We ran r²SCAN on Ag<sub>3</sub>NbS<sub>4</sub> [P-43m] (remark: doubtful) and found that its directionally averaged lattice thermal conductivity κ<sub>L</sub> at 300 K is 2.429 W/(m K) and its Tr(κ<sub>L</sub>)/3 at 300 K with zero isotopic mass variance is 2.434 W/(m K).
We ran MS-PBEl on ordered PbS<sub>0.75</sub>Se<sub>0.25</sub> [Pmmm] and found that its formation energy per atom is -0.45 eV per atom.
We ran r2SCAN+D3(BJ) on BaCa<sub>2</sub>SrTe<sub>6</sub>Zn<sub>2</sub> [Amm2] and found that its formation energy per atom is -1.48 eV per atom.
When GaAl2P2As [I-4m2] (+1.5% biaxial strain in the (001) plane) is calculated with GFN1-xTB (tight binding), the elastic strain energy is 2.826 meV per atom and the mean in-plane normal stress in the tension-positive convention is 1.367 GPa.
When AuIn [Pm-3m] is calculated with sX-LDA, the density of states within about 0.2 eV of the Fermi energy is 0.377 states/eV per atom and the Fermi-surface average of v<sub>F</sub> is 13.82 10⁵ m/s.
We ran HSE06 on magnesium orthogermanate [Fd-3m] (uniaxially strained by -1.5% along [001]) and found that its mean atomic volume is 10.0 Å³/atom. As measured, unstrained Mg2GeO4 (Fd-3m) has a volume of 10.01 Å³/atom (diffraction).
We ran r2SCAN0 on 8H-SiC [P63mc] (-1.5% uniaxial strain along [1-100]) and found that its calculated bandgap energy is 3.41 eV. When unstrained SiC (8H, P63mc) is measured, the band gap is 2.86 eV (indirect, exciton gap).
When AlTa<sub>8</sub> [I4/mmm] (under biaxial strain of +1% in the (001) plane) is calculated with PBEsol (remark: without LO-TO splitting), the ω<sub>max</sub>(Γ) is 289 cm-1.
We ran r²SCAN on AlIrPtSc [F-43m] and found that its mean atomic volume is 15.5 Å³/atom.
When MgTiPtPd [F-43m] is calculated with PET-OMat-S (machine-learned potential), the mean atomic volume is 15.9 Å³/atom.
When Sc2AlN3 [Pmmm] is calculated with PBEsol, the bulk modulus K is 222 GPa.
We ran PBEsol on Ba<sub>4</sub>GeO<sub>4</sub>Se<sub>4</sub>Si [Pm] and found that its Θ<sub>D</sub> (elastic) is 236.3 K.
When Ag<sub>3</sub>Pt [Pm-3m] is calculated with vdW-DF2 (remark: doubtful), the density of states within about 0.2 eV of the Fermi energy is 0.274 states/eV per atom.
When Ba2Sb2O7 [Imma] (on the lattice of Sr2Sb2O7) is calculated with HSE06, the calculated bandgap energy is 3.46 eV.
We ran PBEsol on FNaRb<sub>2</sub>Te [P4/mmm] and found that its elastic stiffness coefficient c<sub>13</sub> is 15.67 GPa, its elastic stiffness coefficient c<sub>33</sub> is 33.45 GPa, its elastic stiffness coefficient c<sub>44</sub> is 18.48 GPa, its Hill-averaged Poisson ratio is 0.269, its longitudinal acoustic velocity (polycrystalline average) is 3.176 km s⁻¹ and its v<sub>t</sub> (polycrystal) is 1.785 km s⁻¹.
When Mg<sub>3</sub>STe<sub>2</sub> [P-3m1] (under biaxial strain of +1% in the (10-10) plane) is calculated with r²SCAN, the calculated bandgap energy is 0.88 eV.
We ran PBEsol on rock-salt TaC [Fm-3m] (-0.5% biaxial strain in the (110) plane) (remark: without LO-TO splitting) and found that its ω<sub>max</sub>(Γ) is 579 cm-1.
We ran LDA on InSbSn [P3m1] and found that its frequency of the lowest Γ-point optical mode (negative values denote imaginary frequencies) is 89.92 cm-1.
We ran vdW-DF2 on Br<sub>4</sub>KPdRb [Pmmm] (at a pressure of 1.5 GPa) (remark: without LO-TO splitting) and found that its ω<sub>max</sub>(Γ) is 220 cm-1.
We ran MACE-MPA-0 (machine-learned potential) on B<sub>2</sub>GaInP<sub>3</sub>Sb [Cm] (remark: doubtful: it relaxed to a cell whose proportions differ from the given one's by over 8%) and found that its frequency of the lowest Γ-point optical mode (negative values denote imaginary frequencies) is 47.35 cm-1.
When lanthanum lutetium oxide [P-6m2] is calculated with WC, the effective mass of electrons is 0.51 m_e.
When ordered MgS<sub>0.5</sub>Se<sub>0.5</sub> [P-4m2] (uniaxially strained by -1.2% along [001]) is calculated with r²SCAN, the elastic strain energy is 0.323 meV per atom and the axial stress under uniaxial loading (tensile positive) is -0.338 GPa.
We ran HSE06 on Ba3MoO6 [C2/m] (-0.75% biaxial strain in the (001) plane) and found that its calculated bandgap energy is 3.36 eV.
When Co2Pt2CuAl [P4mm] is calculated with LDA (remark: doubtful: it includes the strain energy of another functional's geometry), the formation energy per atom is -0.17 eV per atom.